{"compound": "BaSrOTe", "space_group": "Pma2", "system": "2 + 2 superlattice", "method": "SCAN", "electron effective mass m* [mₑ]": 0.38}
{"compound": "Ag1 Au1 Ga2 S4", "space_group": "P2221", "system": "m/n superlattice, m = 2, n = 2", "method": "HSE06", "calculated electronic band gap [eV]": 1.47}
{"compound": "In2NbVO8", "space_group": "C2/m", "system": "2 + 2 superlattice", "method": "PBEsol+U", "hole conductivity effective mass (directional harmonic mean) [mₑ]": 1.828}
{"compound": "L12 MnNi3", "method": "PBEsol", "atomic volume [Å^3/atom]": 10.8, "measured": "volume = 11.60 Å³/atom (diffraction)"}
{"compound": "C1 Ge1 Sn1", "space_group": "I41md", "method": "PBEsol", "length of lattice vector a [angstrom]": 3.529, "cell parameter along the c axis [angstrom]": 17.65, "density ρ [g cm⁻³]": 6.144, "average nearest-neighbor distance ⟨dNN⟩ [angstrom]": 2.094, "mean interatomic distance between tin and its 2 nearest neighbouring atoms [angstrom]": 2.202}
{"compound": "Al4 Cu1 Ir1", "space_group": "P4/mmm", "system": "m/n superlattice, m = 1, n = 1", "method": "PBEsol", "DOS within ~0.4 eV of EF [states/eV per atom]": 0.417}
{"compound": "As2 Au3 Cs1 Rb2", "space_group": "R-3m", "method": "PET-OMAD-S+D3(BJ) (machine-learned potential)", "atomic volume [Å^3/atom]": 27.2}
{"compound": "Ba1 Ni2 S6 Sr1", "space_group": "P-6m2", "system": "m/n superlattice, m = 1, n = 1", "method": "PBEsol", "calculated electronic band gap [eV]": 0.00}
{"compound": "Cr3Co", "space_group": "Pm-3n", "method": "PBEsol", "magnetic moment per atom [μB per atom]": 0.33}
{"compound": "Al1 Mo1 Nb1 V1", "space_group": "Ama2", "method": "PBEsol", "E_form [eV atom⁻¹]": -0.16}
{"compound": "As1 Au1 Sr1", "space_group": "P63/mmc", "method": "r2SCAN", "R at 589 nm [%]": 46.30, "refractive index n (λ = 589 nm)": 4.608, "imaginary part of the refractive index at 589 nm": 1.696, "refractive index n (λ = 193 nm)": 1.477, "imaginary part of the refractive index at 193 nm": 1.446}
{"compound": "Au2 Hf1 Ni2 Si4 Zr1", "space_group": "P-4m2", "system": "m/n superlattice, m = 1, n = 1", "method": "WC", "DOS within ~0.4 eV of EF [states/eV per atom]": 0.371}